Calculated properties

Formula, Symmetry, Method, Remark, Volume [Å³ per atom], expt.
Pt5Sn, Cmmm, DFT-PBEsol, -, 15.7, -
PbCd3Se4, I-42m, DFT-r2SCAN, -, 31.4, -
Hg3CdSe2Te2, Cm, DFT-PBEsol, -, 31.7, -
NbV6Mo2, C2/m, r²SCAN+D3(BJ)-ATM+SOC, -, 14.2, -
CaY5Ag3, Amm2, PET-OMat-S (machine-learned potential), -, 27.9, -
MgScAu2Si2, P-6m2, DFT-PBEsol, -, 17.2, -
Ta2Co2AlSb, I-42d, SevenNet-l3i5 (machine-learned potential), -, 17.0, -
CoPt3Ni2Cu2Al8, I4mm, MACE-MPA-0 (machine-learned potential), -, 13.3, -
Ti2CrIr, P4/mmm, HSE12s, -, 14.0, -
SbTeSe, P-1, DFT-PBEsol, "doubtful: the k-mesh, or the interpolation on it, may be too coarse", 28.8, -
α-cristobalite GeO2, P41212, DFT-PBEsol, -, 14.9, GeO2 (P42/mnm): volume = 9.20 Å³/atom (diffraction)
Mo2Pd10Cu3Ag, Amm2, MACE-MPA-0 (machine-learned potential), -, 14.9, -
CaScZnGa, F-43m, DFT-r2SCAN, -, 21.0, -
SnPbO3, R-3, rVV10, doubtful: it relaxed to a cell whose proportions differ from the given one's by over 8%, 16.5, SnPbO3 (Fd-3m): volume = 15.39 Å³/atom (diffraction)
ScFe2GeC, Cmcm, SevenNet-l3i5 (machine-learned potential), -, 12.9, -
CaAu5Ga, I-4m2, DFT-r2SCAN, -, 19.2, -